DFT results

| Formula | Space group | System | Functional | Remark | Result | measured |
|---|---|---|---|---|---|---|
| CdZn3Se4 | P-43m | Ga substituting for Cd, 1 in 4 | LDA | doubtful: it includes the strain energy of another functional's geometry | substitution energy 0.75 eV | - |
| Cs2O(11-20) surface | R-3m | 8.5 Å thick layer | HSE06@PBE | - | calculated direct band gap 1.920 eV | bulk Cs2O (R-3m): smallest direct gap = 2.2 eV (powder, 4.2 K, optical absorption) |
| AlIn3P4(11-20) surface | P3m1 | 8.1 Å thick layer | RPBE | - | E_vac − E_VBM 5.28 eV | - |
| Ge2Si | Pmn21 | Sn_Ge (next to 3 Ge and 1 Si), 1/16 substitution | LDA | doubtful: the k-points may have missed a band edge, or a crossing of bands | calculated maximum gap around the Fermi energy 0.344 eV; calculated occupied-unoccupied gap 0.344 eV | - |
| Al2Ru(110) surface | Fm-3m | 4.1 Å thick layer | optB88-vdW | doubtful: it includes the strain energy of another functional's geometry | surface formation energy 1.57 J m⁻² | - |
| In2AlPAs2 | Cm | (010) surface, 6.2 Å film | LDA | - | E_vac − E_VBM 5.38 eV | - |
| rock-salt CTa | Fm-3m | neutral V_Ta, supercell of 32 atoms, under carbon-rich conditions | PBE | - | formation energy 2.74 eV | - |
| MoNbW(100) surface | Fmm2 | 4.8 Å thick layer | MACE-MPA-0 (machine-learned potential) | - | surface formation energy 3.10 J m⁻² | - |
| hcp Tc(10-10) surface | - | 7.1 Å thick layer | r²SCAN+rVV10 | doubtful: it includes the strain energy of another functional's geometry | surface formation energy 3.08 J m⁻² | - |
| Ga2TeSe | R3m | sheet, 2 layers | SevenNet-0+D3(BJ) (machine-learned potential) | - | cleavage energy 0.33 J m⁻² | - |
| Bi2Sb2SeTe5 | - | nanosheet | PBEsol | doubtful | CBM depth below vacuum 4.55 eV | - |
| NbS2 | P63/mmc | - | PBE+D3(BJ) | doubtful | electronic density of states near the Fermi level (within about 0.4 eV) 0.679 states/eV per atom | - |
| LiS3Se2Y3 | P-62m | - | LDA | doubtful | mh* (harmonic average over directions) 0.843 m_0 | - |
| Al7Mg(11-20) surface | R-3m | 4.3 Å thick layer | PBEsol | - | surface formation energy 1.05 J m⁻² | - |
| AlAs5Ga2In2(11-20) surface | R3m | 6.3 Å thick layer | r2SCAN | - | E_vac − E_VBM 5.30 eV | - |
| LiC | Immm | P substituting for C, 1 in 16 | PBE | - | net magnetic moment of the simulation cell (spin only) 0.987 μB; max. atomic spin moment ms 0.117 μB | - |
| Mn2SnTi(100) surface | Ama2 | 6.6 Å thick layer | PW91 | doubtful: it includes the strain energy of another functional's geometry | surface formation energy 1.33 J m⁻² | - |
| GeSiV(110) surface | F222 | 4.1 Å thick layer | r2SCAN | - | work function 4.18 eV | - |
| Cd2STe | Cm | - | PBEsol | doubtful | mean clamped-ion dielectric constant 7.848; n_avg (long-wavelength limit, mean over directions) 2.801 | - |
| AlInO3 | C2/m | - | LDA | - | calculated band gap 2.16 eV | - |
| CdO2Zn | P-4m2 | - | PBE | - | bulk modulus 109 GPa | - |
| BNbO4 | I41/amd | (110) surface, 8.9 Å film | PBE | - | surface formation energy 1.21 J m⁻² | - |
| ZrGeSb | P4/nmm | (100) surface, 5.7 Å film | SevenNet-0 (machine-learned potential) | - | surface formation energy 1.06 J m⁻² | - |
| MgAgAs-type GePtTi(110) surface | - | 10.4 Å thick layer | WC | doubtful: the gap is so narrow that the bands may be crossed or inverted | calculated band gap 0.13 eV | - |